Calculated properties

A sheet of ZrSnPtS6 [Cm] (1 layer) was studied in rVV10, where its VBM depth below vacuum equals 6.50 eV.
the tetragonal ordered PbS0.5Se0.5 (101) surface [P4/nmm, #129] (12.3 Å film) was studied in DFT (LDA), where its VBM depth below vacuum equals 4.83 eV.
Within DFT-HSE06, the tetragonal Na2RbSbO4 (100) surface [I-42m, #121] (8.9 Å film) is found to have a VBM depth below vacuum of 7.30 eV.
Within DFT-r2SCAN, Cd substituting for In (site 3 of 6) in a sheet of In6Ga2TeSe7 (1 in 12) is found to have a VBM depth below vacuum of 5.92 eV.
Within DFT (LDA), the rhombohedral HgCaBr2 (11-20) surface [R-3m, #166] (4.1 Å film) is found to have a VBM depth below vacuum of 5.32 eV.
the tetragonal ordered InP0.5Sb0.5 (110) surface [I-42d, #122] (6.6 Å film) was studied in r2SCAN+D3(BJ), where its VBM depth below vacuum equals 5.01 eV.
Within DFT-HSE06, the triclinic SnCsSe3 (100) surface [P-1, #2] (17.7 Å film) is found to have a VBM depth below vacuum of 5.73 eV.
the orthorhombic Ga5PAs3Sb (010) surface [Imm2, #44] (8.1 Å film) was studied in HSE03, where its VBM depth below vacuum equals 5.00 eV.
Experimentally, SnCl2 (Pnma) has an ionisation energy of 6.6 eV (film, UPS). Within DFT-r2SCAN, an isolated sheet of monoclinic SnCl2 [C2/m, #12] (2 layers) (remark: doubtful: the cells may differ in a second way, such as a distortion that only some of them made, so their differences needn't come from the stated change) is found to have a VBM depth below vacuum of 6.50 eV.
the orthorhombic BeCsF3 (001) surface [P2_12_12_1, #19] (12.9 Å film) was studied in r2SCAN-L, where its VBM depth below vacuum equals 7.07 eV.
A sheet of TlOCl [Pmmn] (3 layers) was studied in HSE06+D3, where its VBM depth below vacuum equals 8.37 eV.
Within DFT (LDA), the tetragonal AlCuSe2 (101) surface [P4_2/m, #84] (8.3 Å film) is found to have a VBM depth below vacuum of 5.78 eV.
Within DFT-r2SCAN, the orthorhombic VAl2O5 (001) surface [Cmcm, #63] (9.6 Å film) is found to have a VBM depth below vacuum of 5.70 eV.
Within DFT (LDA), the monoclinic AlGaIn2Se6 (110) surface [C2/c, #15] (8.7 Å film) is found to have a VBM depth below vacuum of 6.04 eV.
Within HISS, the hexagonal SrHOBr (11-20) surface [P6_3mc, #186] (4.1 Å film) is found to have a VBM depth below vacuum of 7.78 eV.
the monoclinic Ni2Ge3O8 (110) surface [C2/m, #12] (4.9 Å film) was studied in vdW-DF2, where its VBM depth below vacuum equals 6.34 eV.